trigonal Se: calculated and measured properties

Bulk modulus. Calculations give 34.69 GPa with revPBE+D3(BJ), 20.64 GPa with MACE-MPA-0+D3(BJ) (machine-learned potential), 8.11 GPa with PET-OMat-S (machine-learned potential), 29.18 GPa with PBEsol, 39.1 GPa with LDA, 24.87 GPa with PET-OMat-S+D3(BJ) (machine-learned potential), 7.49 GPa with PET-MAD-S 1.6 (machine-learned potential), 19.64 GPa with AM05, 43.44 GPa with PBEsol+D3(BJ), 9.47 GPa with PBE, 24.23 GPa with rev-vdW-DF2, 14.22 GPa with r2SCAN, 27.64 GPa with PBE+D3(BJ) and 20.66 GPa with r2SCAN+rVV10. Experiment gives 9.1 GPa (hexagonal, 298 K), 9.27 GPa (hexagonal, piston displacement) and 8.3 GPa (298 K).

Density. Calculations give 4.425 g/cm³ with PBE, 5.455 g/cm³ with PBEsol, 4.855 g/cm³ with r2SCAN+D3(BJ) and 5.373 g/cm³ with PBE+D3(BJ). In the lab it is 4810 kg/m³, or 4.81 g/cm³ (grey), 4.8 g/cm³ (hexagonal-rhombohedral, gray), 4.809 g/cm³ (gray, hexagonal) and 4.79 g/cm³ (α, blue, hexagonal, 293 K).

C12. Calculations give 8.46 GPa with r2SCAN+rVV10, 5.39 GPa with r2SCAN, 9.84 GPa with PET-OMat-S+D3(BJ) (machine-learned potential), 1.99 GPa with PET-MAD-S 1.6 (machine-learned potential), 14.87 GPa with PBEsol+D3(BJ), 1.9 GPa with PET-OMat-S (machine-learned potential), 7.56 GPa with r2SCAN+D3(BJ), 8.8 GPa with rev-vdW-DF2, 2.5 GPa with PBE, 9.9 GPa with revPBE+D3(BJ), 6.61 GPa with PBE+D3, 10.42 GPa with PBEsol, 15.03 GPa with LDA and 5.63 GPa with AM05. Measurements give 7.1 GPa (hexagonal, single crystal, 300 K), 6.6 GPa (at room temperature, on a single crystal) and 7.3 GPa (trigonal, single crystal, 298 K).